Calculated properties

Crystal, Symmetry, System, experimental value, Functional, Remark, Result
Hf2VC3, P2/m, -, -, PET-OMat-S (machine-learned potential), -, formation energy -0.72 eV per atom
MnSrCO2, "Pmmm, orthorhombic", uniaxial strain ε = -1% along [100], -, DFT (PBEsol), -, "density of states within about 0.4 eV of the Fermi level 0.396 states/eV per atom; largest spin moment on one atom 1.778 μB; energy relative to the unstrained cell 1.218 meV/atom; uniaxial stress, positive in tension -3.260 GPa"
Cd3Sb2, "Pn-3m, cubic", -, -, PET-OMat-S (machine-learned potential), -, lowest optical phonon at the zone centre (negative if imaginary) -38.04 cm⁻¹
ZnGeO2, "P4/nmm, tetragonal", -, -, HSE06@PBE, -, calculated smallest direct gap 3.027 eV
TlMo3N, "Pm-3m, cubic", -, -, PET-OMat-S (machine-learned potential), -, longitudinal speed of sound in a polycrystal 5.623 km/s; transverse speed of sound in a polycrystal 3.017 km/s; elastic Debye temperature 408.9 K
NbPb2InO6, "P4/mmm, tetragonal", -, -, DFT (PBEsol), -, volume 13.7 Å³ per atom
PbHfSr2O6, "P4/mmm, tetragonal", -, -, TPSS, -, mean electron effective mass 0.23 electron masses
SnK2O3, "Pnma, orthorhombic", +3% (100) biaxial strain, "SnK2O3 (Pnma): a = 5.74, b = 10.34, c = 7.14 Å (diffraction, on the paper's own axes); unstrained SnK2O3 (Pnma): density 3.83 g/cm³ (X-ray density, X-ray diffraction)", DFT (PBEsol), -, lattice constant a 5.704 Å; lattice constant b 10.65 Å; lattice constant c 7.184 Å; density 3.729 g/cm³; mean distance to the nearest neighbour 2.247 Å; shortest distance from K to its first shell of neighbours 2.716 Å
Ge2SiN4, "R3m, rhombohedral", -1.5% (0001) biaxial strain, -, DFT (PBE), -, mean electron effective mass 0.38 electron masses
Nb8C5, R-3m, -, -, SevenNet-l3i5 (machine-learned potential), -, elastic constant C44 79.74 GPa
Ti3CaBa2O9, "P-3m1, trigonal", -, -, LDA+U, doubtful, hole mass (harmonic mean over directions) 1.131 m_e
PbCl2, -, "sheet, +3% biaxial strain in its plane", -, DFT (PBEsol), -, ionization potential 7.19 eV
ZnSnSeTe, "Pm, monoclinic", -2% (001) biaxial strain, -, PET-OMat-S (machine-learned potential), -, volume 29.9 Å³ per atom
VNb2TaO10, "Pm, monoclinic", "under uniaxial strain of +1.5% in the [100] direction, other dimensions fixed", -, r2SCAN+D3(BJ), -, mean distance to the nearest neighbour 1.818 Å; shortest distance from Ta to its first shell of neighbours 1.810 Å; longest distance from Ta to its first shell of neighbours 2.155 Å
Sn4CsAs3, "P4/mmm, tetragonal", -, -, PET-MAD-S 1.6 (machine-learned potential), doubtful: it relaxed to a cell whose proportions differ from the given one's by over 8%, elastic constant C11 29.42 GPa; elastic constant C12 34.05 GPa; elastic constant C13 16.78 GPa; elastic constant C33 34.69 GPa; elastic constant C44 4.88 GPa
AgNaB2Se4, "I422, tetragonal", under 4 GPa pressure, -, DFT (PBEsol), -, change in volume -6.654 %
MgSnO2, "P4mm, tetragonal", -, -, MACE-MPA-0 (machine-learned potential), doubtful: it includes the strain energy of another functional's geometry, formation energy -1.89 eV per atom
B2 AgMg, "Pm-3m, cubic", -, -, revPBE, -, density of states within about 0.2 eV of the Fermi level 0.295 states/eV per atom; mean Fermi velocity 12.53 10⁵ m/s
antifluorite Li2Te, -, under 1 GPa pressure, -, RPBE, -, mean electron effective mass 0.36 electron masses
AlGaNAs, "R3m, rhombohedral", -, -, rSCAN, doubtful, mean Fermi velocity 6.143 10⁵ m/s
SnSiO4, "Cmmm, orthorhombic", uniaxial strain ε = +0.8% along [100], -, DFT (PBEsol), -, calculated smallest direct gap 2.001 eV
Mg2TiSiO6, Cm, -, -, DFT (PBE), -, hole mass (harmonic mean over directions) 3.673 m_e
SiGe, Imm2, +1.6% uniaxial strain along [100], -, PW91, -, hole mass (harmonic mean over directions) 0.148 m_e
Ba2OTe, "P3m1, trigonal", under 3 GPa pressure, -, DFT (PBE), doubtful, mean electronic relative permittivity 5.242
WHfLi2O6, "P4/m, tetragonal", -, -, r2SCAN meta-GGA, -, formation energy -2.66 eV per atom
Ni3CdO4, "Pm-3m, cubic", -, -, DFT (PBEsol), -, formation energy -0.45 eV per atom
rutile TiO2, "P42/mnm, tetragonal", -, -, DFT (PBE), -, energy relative to the P6222 structure -5.12 meV/atom
Cd2STe, "P3m1, trigonal", -, -, SevenNet-0 (machine-learned potential), -, bulk modulus 39 GPa
KBiO3, R-3c, -, -, SevenNet-l3i5 (machine-learned potential), -, lowest optical phonon at the zone centre (negative if imaginary) 42.75 cm⁻¹
ScCuTe2, P3m1, -, -, DFT (PBE), without LO-TO splitting, highest zone-center phonon frequency 218 cm⁻¹
B6N5P, "R32, rhombohedral", under 1 GPa pressure, -, GFN1-xTB (tight binding), -, calculated band gap 1.70 eV
SnGe9Si2, "P3m1, trigonal", -1.2% (0001) biaxial strain, -, DFT (PBEsol), -, "energy relative to the unstrained cell 3.591 meV/atom; mean in-plane stress, positive in tension -1.885 GPa"